Calculated properties

rhombohedral Hf2PdSe3Te3 (R3) was studied in r2SCAN+rVV10, where its volume equals 27.0 Å³ per atom.
Within PBEsol, hexagonal Mg3Y (P63/mmc) (on the lattice of YAl3) is found to have a resistivity from phonons at 300 K (in the basal plane) of 47.73 μΩ cm, a resistivity from phonons at 300 K (along c) of 30.44 μΩ cm, an electron-phonon coupling constant λ of 0.354 and an electrons' mean free path at 300 K of 4.593 nm.
cubic C4TiV3 (Pm-3m) was studied in r²SCAN, where its volume equals 9.2 Å³ per atom.
Experiment gives CrSb2 (marcasite, Pnnm) a band gap of 0.07 eV. Within PBEsol, CrSb2 (I4/mcm) is found to have a theoretical band gap of 0.00 eV.
Rh5Zn (P4/mmm) was studied in r2SCAN+D3(BJ)-ATM, where its density of states within about 0.4 eV of the Fermi level equals 1.179 states/eV per atom.
Within r²SCAN, monoclinic Ba2In2O5 (C2/m) is found to have a mean electron mass of 0.33 electron masses.
cubic Co2ScZr (Fm-3m) was studied in PET-OMat-S (machine-learned potential) (remark: without LO-TO splitting), where its top optical phonon equals 249 cm⁻¹.
monoclinic Ge2SSeSnTe (Cm) was studied in HSE06 (remark: doubtful: it relaxed to a cell whose proportions differ from the given one's by over 8%), where its mean electron mass equals 0.24 electron masses.